Calculated properties

Calculations on LuO₄W in P2/c, #13 (external pressure of 20 GPa) with r2SCAN+SOC yield a density of states N(E) averaged over approximately E_F ± 0.4 eV of 0.430 states/eV per atom.
Calculations on Zr3Co4Ge4 in Immm (-2.4% biaxial strain in the (001) plane, other dimensions held) with DFT-HSE06 yield a density of states N(E) averaged over approximately E_F ± 0.4 eV of 0.374 states/eV per atom, a strain energy per atom of 23.93 meV atom⁻¹ and an avg. in-plane stress (+ = tension) of -11.63 GPa.
With DFT-HSE06, we obtain for N₂NbTa in Fmmm, #69 a density of states N(E) averaged over approximately E_F ± 0.4 eV of 0.423 states/eV per atom.
Calculations on AgAlSc in Amm2, #38 with DFT-HSE06 yield a density of states N(E) averaged over approximately E_F ± 0.4 eV of 0.513 states/eV per atom.
With DFT-HSE06, we obtain for In4NP2As in Pmm2 a density of states N(E) averaged over approximately E_F ± 0.4 eV of 0.024 states/eV per atom, a G_VRH of 36.71 GPa, a VRH-averaged elastic modulus E of 94.81 GPa, a Poisson's ratio (Hill) of 0.291, a Vickers hardness (empirical model) of 5.543 GPa and a longitudinal sound velocity v_l (polycrystalline) of 4.789 km/s.
Calculations on AuBa₂Sr₂Zn in P4̄m2, #115 with WC yield a density of states N(E) averaged over approximately E_F ± 0.4 eV of 1.168 states/eV per atom and a ΔH_mix relative to Sr₄ZnAu (P4/mmm) and Ba₄ZnAu (P4/mmm) of -25.97 meV atom⁻¹.
With DFT-r2SCAN, we obtain for HfPdSn in Cmcm, #63 a density of states N(E) averaged over approximately E_F ± 0.4 eV of 0.591 states/eV per atom.
Calculations on alpha-chromium with DFT-PBEsol yield a density of states N(E) averaged over approximately E_F ± 0.4 eV of 0.764 states/eV per atom, a G_VRH of 135.8 GPa, a VRH-averaged elastic modulus E of 351.5 GPa, an elastic constant C11 of 548.8 GPa, an elastic constant C12 of 153.4 GPa and an elastic constant C44 of 105.2 GPa. Measurements on it find a shear modulus of 115.4 GPa, a Young's modulus of 279 GPa (300 K, bulk), a C11 of 350 GPa (single crystal, 300 K), a C12 of 67.8 GPa (bcc, single crystal, 298 K) and a C44 of 100 GPa (bcc, single crystal, 300 K, adiabatic).
With HISS, we obtain for Cu₂HfRh₄Zr₅ in I4mm, #107 ((110)-plane biaxial strain: +3%) a density of states N(E) averaged over approximately E_F ± 0.4 eV of 0.564 states/eV per atom, a strain energy per atom of 7.096 meV atom⁻¹ and an avg. in-plane stress (+ = tension) of 2.474 GPa.
Calculations on Ag₂P₄Sr₃Zn₂ in P3̄m1, #164 with DFT-r2SCAN yield a density of states N(E) averaged over approximately E_F ± 0.4 eV of 0.061 states/eV per atom, a G_VRH of 40.67 GPa, a VRH-averaged elastic modulus E of 100.8 GPa, an elastic constant C11 of 134.2 GPa, an elastic constant C12 of 44.96 GPa and an elastic constant C13 of 32.00 GPa.
Calculations on AlBa₃Ga₂La₃Si₃ in C2, #5 with mBEEF yield a density of states N(E) averaged over approximately E_F ± 0.4 eV of 0.554 states/eV per atom.
With DFT-PBEsol, we obtain for SrZn2Al2 in Fmmm a density of states N(E) averaged over approximately E_F ± 0.4 eV of 0.387 states/eV per atom.
Calculations on CSi₁₃ in I4̄m2, #119 with DFT-PBEsol yield a density of states N(E) averaged over approximately E_F ± 0.4 eV of 0.070 states/eV per atom, a G_VRH of 62.56 GPa, a VRH-averaged elastic modulus E of 155.6 GPa, an elastic constant C11 of 185.5 GPa, an elastic constant C12 of 49.09 GPa and an elastic constant C13 of 68.40 GPa.
Calculations on TaNb2Mo2Rh in I4mm with r2SCAN+SOC yield a density of states N(E) averaged over approximately E_F ± 0.4 eV of 0.648 states/eV per atom.
Calculations on cobalt digermanide (CoGe₂) in Cmce, #64 ((001)-plane biaxial strain: +1.5%) with r2SCAN+SOC yield a density of states N(E) averaged over approximately E_F ± 0.4 eV of 0.412 states/eV per atom.
With WC, we obtain for Al₄AuCa₂Pt₅ in Cmmm, #65 (+1.5% [001] uniaxial strain) (remark: doubtful) a density of states N(E) averaged over approximately E_F ± 0.4 eV of 0.322 states/eV per atom and a strain energy per atom of 2.751 meV atom⁻¹.
Calculations on Nb₂Ru₂Ta₃V in Fmmm, #69 with DFT-HSE06 yield a density of states N(E) averaged over approximately E_F ± 0.4 eV of 0.449 states/eV per atom, a highest zone-center phonon frequency of the computed cell of 279.1 cm⁻¹ and a ΔH_mix relative to Ta₂NbRu (P4/mmm) and V₂NbRu (P4/mmm) of 35.37 meV atom⁻¹.
Calculations on AuIn in P4/nmm, #129 with HSEsol yield a density of states N(E) averaged over approximately E_F ± 0.4 eV of 0.262 states/eV per atom.
With DFT-r2SCAN, we obtain for AgCaGe₂Mn in F222, #22 a density of states N(E) averaged over approximately E_F ± 0.4 eV of 0.286 states/eV per atom, a spin polarisation of the electronic states near the Fermi level of 6.18 %, a maximum spin magnetic moment on a single atom of 4.032 Bohr magnetons and a ΔH_mix relative to CaAg₂Ge₂ (I4/mmm) and CaMn₂Ge₂ (I4/mmm) of -19.15 meV atom⁻¹.
Calculations on Ca₄La₃YZn₄ in Cm, #8 with HISS+SOC yield a density of states N(E) averaged over approximately E_F ± 0.4 eV of 0.793 states/eV per atom and a ΔH_mix relative to CaLaZn (I4mm) and CaYZn (I4mm) of 6.417 meV atom⁻¹.
Calculations on BaO₃Ta in Cmmm, #65 (cell parameters taken from SrTaO₃) with GAM yield a density of states N(E) averaged over approximately E_F ± 0.4 eV of 0.245 states/eV per atom.
With DFT-PBEsol, we obtain for Ce₂CuO₄ in Cmce, #64 a density of states N(E) averaged over approximately E_F ± 0.4 eV of 1.774 states/eV per atom, a spin polarisation of the electronic states near the Fermi level of 71.90 % and a maximum spin magnetic moment on a single atom of 0.636 Bohr magnetons.
Calculations on CuLaMg₂P₃ in P6₃/mmc, #194 with optB86b-vdW yield a density of states N(E) averaged over approximately E_F ± 0.4 eV of 0.395 states/eV per atom.
With DFT-r2SCAN, we obtain for Au₃Mg₄Nb₂Pd₃ in I4/mmm, #139 a density of states N(E) averaged over approximately E_F ± 0.4 eV of 0.497 states/eV per atom and a highest zone-center phonon frequency of the computed cell of 327.5 cm⁻¹.
Calculations on Ti3WO8 in Immm with BLYP yield a density of states N(E) averaged over approximately E_F ± 0.4 eV of 0.557 states/eV per atom, a spin polarisation of the electronic states near the Fermi level of 13.85 % and a maximum spin magnetic moment on a single atom of 0.351 Bohr magnetons.
With DFT-PBEsol, we obtain for Hf4SiGe3 in Pm a density of states N(E) averaged over approximately E_F ± 0.4 eV of 0.271 states/eV per atom, a G_VRH of 82.80 GPa, a VRH-averaged elastic modulus E of 208.8 GPa, a highest zone-center phonon frequency of the computed cell of 354.2 cm⁻¹, a ΔH_mix relative to HfSi (Pnma) and HfGe (Pnma) of 4.904 meV atom⁻¹ and a Poisson's ratio (Hill) of 0.261.
Calculations on WO2 in I4/mmm with DFT (LDA) yield a density of states N(E) averaged over approximately E_F ± 0.4 eV of 1.239 states/eV per atom and a highest zone-center phonon frequency of the computed cell of 580.0 cm⁻¹.
Calculations on Ca2LaSe3 in C2/m with DFT-PBEsol yield a density of states N(E) averaged over approximately E_F ± 0.4 eV of 0.284 states/eV per atom.
With DFT-PBEsol, we obtain for Ga5In3N6As2 in P3m1 a density of states N(E) averaged over approximately E_F ± 0.4 eV of 0.107 states/eV per atom.
Calculations on Se₃TeTiW in P3m1, #156 ((0001)-plane biaxial strain: -4.5%) with r2SCAN-L yield a density of states N(E) averaged over approximately E_F ± 0.4 eV of 0.431 states/eV per atom.
Calculations on MnRh2In in R-3m with AM05+SOC yield a density of states N(E) averaged over approximately E_F ± 0.4 eV of 0.560 states/eV per atom, a maximum spin magnetic moment on a single atom of 3.709 Bohr magnetons and a maximum on-site orbital magnetic moment (absolute value) of 0.029 Bohr magnetons.
With PBEsol+SOC, we obtain for TiCu in Cmmm a density of states N(E) averaged over approximately E_F ± 0.4 eV of 1.084 states/eV per atom.